Calculated properties

Crystal & Symmetry & Case & Method & Remark & Result & experimental value \\
\hline
Cd$_4$Mg$_3$Se$_3$Te$_5$Zn & Pm, monoclinic & - & PET-OMat-S (machine-learned potential) & - & bulk modulus 38 GPa & - \\
Sc5AlIn2N8 & P2 & - & PET-MAD-S 1.6+D3(BJ) (machine-learned potential) & - & bulk modulus 207 GPa & - \\
3R-molybdenum(IV) sulfide & - & nanosheet, layer count 2 & r²SCAN+rVV10 & doubtful & ionization energy 5.54 eV & MoS2 (2H monolayer, P63/mmc): ionisation energy = 6.02 eV (monolayer, UPS) \\
Al$_2$Ti & P2$_1$/m, monoclinic & - & PBE & - & density of states within about 0.4 eV of the Fermi level 0.689 states/eV per atom & - \\
HfO$_4$W & Cmmm, orthorhombic & - & PET-OMAD-S (machine-learned potential) & - & lowest optical phonon at the zone centre (negative if imaginary) -42.30 cm⁻¹ & - \\
molybdic oxide-II & P2$_1$/m, monoclinic & nanosheet, layer count 2 & WC & - & electron affinity 6.77 eV & MoO3 (Pnma): electron affinity = 6.4 eV \\
dhcp lanthanum metal & - & - & WC & - & density of states within about 0.2 eV of the Fermi level 1.667 states/eV per atom & - \\
trigonal Te & P3221 & (0001) surface, 10.0 Å film & PBE & - & distance between the film's outermost nuclei 7.129 Å & - \\
rutile TiO2 & P42/mnm & (100) surface, 13.8 Å film & PBEsol & - & surface energy 0.82 J/m2 & TiO2 (rutile, P42/mnm): mean surface energy = 2.2 J/m² (anhydrous surface) \\
Cd$_3$Nb$_2$PSb$_3$ & R3m, rhombohedral & - & r2SCAN & - & energy of formation 0.11 eV/atom & - \\
CdIn$_4$O$_8$Zn & F$\bar{4}$3m, cubic & neutral point defect Li$_\text{i}$, relative to the pure elements, supercell of 28 atoms & rSCAN & doubtful: it includes the strain energy of another functional's geometry & defect formation energy -0.18 eV & - \\
thortveitite-type YDS(110) surface & - & 10.8-Å-thick slab & PBE0@PBE & - & theoretical smallest direct gap 6.626 eV & - \\
Al$_4$F$_3$N$_3$(100) surface & C2, monoclinic & 16.2-Å-thick slab & PBE0@PBE & - & theoretical band gap 3.72 eV & - \\
CdHg$_3$Pb$_2$Se$_2$Te$_4$ & Cm, monoclinic & - & LAK & - & mean electron mass 0.25 m_e & - \\
diamond-cubic Ge & Fd-3m & - & PET-OMat-S (machine-learned potential) & - & shear modulus (Hill average) 41.73 GPa; Young's modulus (Hill average) 100.1 GPa; elastic constant C11 95.86 GPa; elastic constant C12 35.36 GPa; elastic constant C44 51.77 GPa; Poisson's ratio (Hill average) 0.200 & shear modulus = 56.6 GPa (diamond, isotropic polycrystal average), Young's modulus = 132 GPa, C11 = 124 GPa (diamond, 298 K, ultrasound), C12 = 48.3 GPa (diamond, 300 K), C44 = 67 GPa (cubic, single crystal, 298 K, adiabatic), Poisson's ratio = 0.278 (diamond cubic, 125 to 375 K) \\
Hf2ZrTiSi4 & Pm & neutral Si vacancy (site 1 of 4), 32-atom cell, from the pure elements & PET-OMat-S (machine-learned potential) & - & defect formation energy 2.37 eV & - \\
indium(II) telluride & - & point defect Sb$_\text{Te}$ in a sheet, 1/18 substitution & PBE & doubtful: the moment doesn't fit the electron count, so bands are partly filled on this k-mesh & theoretical widest gap near the Fermi level 0.990 eV; theoretical gap between filled and empty levels 0.000 eV & - \\
Cd$_2$HgMgTe$_4$ & I$\bar{4}$, tetragonal & - & WC & - & hole mass (harmonic mean over directions) 0.151 m_e & - \\
NbAsP & - & (100) film, about 8 Å thick (on the ordered crystal's own axes) & LDA & - & density of states within about 0.2 eV of the Fermi level 0.415 states/eV per atom & - \\
B2 AuZn(110) surface & - & 13.5-Å-thick slab & MACE-MPA-0 (machine-learned potential) & - & surface energy 0.63 J/m2 & - \\
Al$_2$GaInO$_6$ & P$\bar{3}$m1, trigonal & point defect Sn$_\text{Al}$, 1/8 substitution & PBEsol & - & lattice constant a 3.209 Å; lattice constant c 11.92 Å; mean distance from the doped site to its 5 nearest neighbours 2.030 Å; change in volume per atom 3.695 % & - \\
chalcopyrite copper aluminum selenide & I$\bar{4}$2d, tetragonal & neutral point defect Al$_\text{Se}$, 32-site supercell & PBEsol & - & mean outward shift of the defect site's first shell of neighbours 0.095 Å; largest shift of a host atom 0.308 Å & - \\
Pt2Co3Ni3 & C2/m & - & LDA & doubtful & net moment 0.97 μB/atom & - \\
Mg$_2$S$_3$Te$_3$Zn$_4$ & Cm, monoclinic & - & r2SCAN & - & energy of formation -0.89 eV/atom & - \\
CsI$_6$PtRb & F$\bar{4}$3m, cubic & - & SevenNet-0+D3(BJ) (machine-learned potential) & - & shear modulus (Hill average) 4.01 GPa; Young's modulus (Hill average) 10.92 GPa; highest zone-centre vibration of the computed cell 145.3 cm⁻¹; energy of mixing from Rb2PtI6 and Cs2PtI6 in the Fm-3m structure 0.742 meV/atom; Poisson's ratio (Hill average) 0.361; longitudinal speed of sound in a polycrystal 1.827 km/s & - \\
AlSb & I-4m2 & (100) surface, 10.9 Å film & r2SCAN & doubtful: it includes the strain energy of another functional's geometry & surface energy 0.48 J/m2 & - \\
S$_2$Se$_2$TiZr & Pm, monoclinic & point defect Cl$_\text{S}$ (next to 1 Ti and 2 Zr), 1/8 substitution & LDA & - & density of states within about 0.4 eV of the Fermi level 0.243 states/eV per atom & - \\
face-centered cubic elemental magnesium & - & neutral point defect V$_\text{Mg}$, relative to the pure elements, supercell of 27 atoms & PET-OMat-S (machine-learned potential) & - & defect formation energy 0.77 eV & Mg (hcp, P63/mmc): vacancy formation energy = 0.79 eV (one of two values listed) \\
bcc elemental iron & Im$\bar{3}$m, cubic & - & optB88-vdW & - & volume 11.3 Å³/atom & volume = 11.70 Å³/atom (8 K, diffraction) \\
1T-chromium ditelluride & - & nanosheet, layer count 3 & PBE & - & theoretical band gap 0.00 eV & - \\
N$_5$Ti$_4$Zr & I4/m, tetragonal & neutral point defect V$_\text{N}$ (next to 5 Ti and 1 Zr), 30-site supercell & PBEsol & - & density of states within about 0.4 eV of the Fermi level 0.432 states/eV per atom & - \\
Si3CSn2 & P3m1 & In substituting for Si (next to 1 Si and 3 Sn), 1 in 12 & LAK & - & density of states within about 0.4 eV of the Fermi level 0.162 states/eV per atom & - \\